Computed values

| formula | symmetry | system | theory | result | lab value |
|---|---|---|---|---|---|
| Ge$_2$N$_2$O | Cmc2$_1$ | -0.8% biaxial strain in the (001) plane | PET-OMat-S (machine-learned potential) | cell volume per atom 14 Å³/atom | unstrained Ge2N2O (Cmc21): volume = 13.68 Å³/atom (diffraction) |
| post-perovskite calcium ruthenium trioxide | - | - | PBEsol+DMFT | maximum long-time d-shell magnetic moment in the paramagnetic phase 1.543 μB; max. instantaneous d moment 1.979 μB | - |
| SrAu2Si2 | I4/mmm | on the lattice of SrCu2Si2 | DFT (PBEsol) | density of electronic states g(E) within roughly 0.2 eV on either side of the Fermi level 0.251 states/eV per atom; intraband plasma frequency ω$_p$ (isotropic average) 5.803 eV; basal-plane Drude plasma energy ħω_p 5.555 eV; c-axis unscreened plasma energy 6.270 eV; ρ × λ (directional average) 14.00 10⁻¹⁶ Ω m²; ρλ perpendicular to the c-axis 15.62 10⁻¹⁶ Ω m² | - |
| RbTaSI4 | C2 | on the lattice of RbTaSBr4 | DD-r2SCANH | computed minimum direct energy gap 1.909 eV | - |